Simulation summary

DFT-LDA predicts that GePbCSn [P3m1] (remark: doubtful: it includes the strain energy of another functional's geometry) has a formation energy from the elements of 0.79 eV/atom.
DFT (PBE) gives In2NAs [P3m1] (-1% biaxial strain in the (10-10) plane) a calculated VBM–CBM gap of 0.00 eV.
DFT-LDA predicts that ordered Hg0.5Mg0.5Se0.5Te0.5 [R3m] (strained +2.25% in shear between [11-20] and [0001]) has a strain-induced change in total energy of 0.454 meV/atom and a shearing stress of 0.221 GPa.
DFT (PBEsol) gives TaHfC2 [P4/mmm] (P = 5 GPa) a volume of 11.3 Å3/atom.
PET-OMat-S (machine-learned potential) predicts that RuSi [Fm-3m] has a volume of 14.6 Å3/atom.
DFT (PBEsol) predicts that VFeCoGe [F-43m] (uniaxially strained by -2.25% along [111]) has a near-Fermi-level density of states (DOS, window half-width ≈ 0.2 eV) of 0.530 states/eV per atom, a mean Fermi velocity ⟨vF⟩ of 1.866 10⁵ m/s, a spin polarization P close to the Fermi level of 78.09 % and a maximum local spin moment of 1.095 μ_B.
DFT (PBE) predicts that In3Au5Se4 [C2/m] has a volume of 27.2 Å3/atom.
When NaF (Fm-3m) is measured, the static permittivity is 5.1. PBE+D3(BJ) predicts that rock-salt NaF [Fm-3m] has a low-frequency dielectric constant of 4.9.
DFT-LDA gives ordered W0.5Mo0.5Te2 [P-6m2] (biaxial ε∥ = +1.6%, (0001) plane) a calculated VBM–CBM gap of 0.60 eV.
DFT (PBEsol) predicts that WReTe4 [P-6m2] has a near-Fermi-level density of states (DOS, window half-width ≈ 0.2 eV) of 0.592 states/eV per atom and a maximum local spin moment of 0.000 μ_B.
DFT (PBEsol) gives Ti3MoSi8 [C222] (-1% biaxial strain in the (001) plane) a maximum first-shell Si–neighbour separation r_max of 3.178 angstrom and an out-of-plane strain ε⊥ for the (001) orientation of 0.367 %.
HSE06@PBE gives ZrMoO5 [Pm] (biaxial ε∥ = +1%, (010) plane) a calculated VBM–CBM gap of 2.57 eV.
In experiments on PbS0.5Se0.5 (alloy, Fm-3m) at ambient pressure, the band gap is 0.33 eV (300 K). HSEsol predicts that ordered PbS0.5Se0.5 [P4/mmm] (P = 2 GPa) has a calculated VBM–CBM gap of 0.55 eV.
In the lab, CrSe2 (1H (trigonal prismatic) monolayer, P63/mmc) shows a band gap of 0.75 eV (monolayer, film, nanostructure, scanning tunneling spectroscopy). rev-vdW-DF2 predicts that 2H-CrSe2 (biaxial ε∥ = -1%, (0001) plane) has a calculated lowest direct band-gap energy E_dir of 0.769 eV.
PET-OMat-S (machine-learned potential) predicts that ordered SrMnSi0.5Ge0.5 [Pmm2] has a formation energy from the elements of -0.13 eV/atom.
PET-OMat-S (machine-learned potential) predicts that Ru2CoNiSi8 [P2/m] has a Hill-averaged shear modulus GH of 34.23 GPa, a VRH-averaged elastic modulus E of 95.72 GPa, a Poisson's ratio νH in the Hill approximation of 0.398, a longitudinal wave speed cL in a polycrystal of 6.172 km s⁻¹, an isotropic aggregate VS of 2.538 km s⁻¹ and a Debye temperature (elastic) of 353.4 K.